First-principles data

We ran PBEsol+D3(BJ) on GaAl3 in Cmmm and found that its DOS within ~0.2 eV of E_F is 0.381 states/eV per atom.
We ran vdW-DF2 on PtHfSe2Te2 in C2/m, no. 12 and found that its volume per atom is 29.4 Å³ per atom.
When Be2CsBO3F2 in R32, no. 155 is calculated with HSE06@PBE, the computed direct gap E_g,dir is 7.935 eV. Experimentally, Be2CsBO3F2 (R32) has an optical gap of 8.23 eV (UV absorption edge).
When GaNiCuBa in R3m, no. 160 is calculated with DFT-LDA, the computed E_g is 0.00 eV.
When Mn4Ca2N2AsP in Amm2, no. 38 is calculated with DFT (PBEsol) (remark: not the ground state), the volumetric mass density is 5.612 g/cc, the average nearest-neighbor distance is 2.030 Å, the lattice parameter along the a axis is 6.871 Å, the lattice parameter b is 3.604 Å, the lattice parameter c is 10.37 Å and the average bond length from P to its 6 closest atoms is 2.301 Å.
We ran WC on rhombohedral Sb in R-3m (+3% biaxial strain in the (10-10) plane) and found that its DOS within ~0.2 eV of E_F is 0.105 states/eV per atom.
We ran r2SCAN meta-GGA on Zn4SSe3 in Cm and found that its low-frequency dielectric constant is 9.3.
When In2Ca2S5 in P-3m1, no. 164 (+1.6% biaxial strain in the (0001) plane) is calculated with DFT-LDA, the volume per atom is 24.1 Å³ per atom.